B1 indium(III) nitride was studied in GFN1-xTB (tight binding), where its cell volume per atom equals 14 Å^3/atom. When InN (P63mc) is measured, the volume is 15.39 Å³/atom (diffraction).
Mg1 S2 Se2 Sn3 (R-3m) was studied in DFT (PBEsol), where its cell volume per atom equals 24 Å^3/atom.